{"formula": "zinc-blende cadmium telluride", "measured": "electron mass = 0.1 m_e (zincblende, 300 K)", "xc": "r²SCAN+D4", "conduction-band effective mass [m_e]": 0.09}
{"formula": "fcc aluminum", "case": "+1.6% (111) biaxial strain", "xc": "LDA", "basal-plane resistivity scaling figure of merit (ρ0λ) [10⁻¹⁶ Ω m²]": 4.832, "c-axis resistivity–mean free path product [10⁻¹⁶ Ω m²]": 5.226, "strain energy [meV per atom]": 3.970, "mean in-plane stress (negative in compression) [GPa]": 2.458}
{"formula": "bromellite (beryllium oxide)", "case": "under 3 GPa", "measured": "BeO (P63mc) at ambient pressure: volume = 6.90 Å³/atom (diffraction)", "xc": "PET-OMAD-S (machine-learned potential)", "atomic volume [Å3/atom]": 6.8}
{"formula": "Ca₂AsCl", "sg": "R3̄m", "xc": "PBEsol", "static εr": 15.5}
{"formula": "lithium fluoride", "sg": "Fm3̄m", "xc": "PBEsol", "remark": "doubtful", "harmonic mean of the directional hole effective masses [m_e]": 2.296}
{"formula": "rutile germanium dioxide", "sg": "P4₂/mnm", "case": "under 1.5 GPa", "xc": "PBEsol", "conduction-band effective mass [m_e]": 0.24}
{"formula": "rutile tin dioxide", "measured": "electron mass = 0.3 m_e (density-of-states)", "xc": "GLLB-SC", "conduction-band effective mass [m_e]": 0.25}
{"formula": "NiPtAl2", "sg": "P4/mmm", "xc": "LDA", "remark": "doubtful: the cell and its end members may not have kept one structure", "NiAl–PtAl mixing energy (Pm3̄m endmembers as reference) [meV per atom]": 18.42}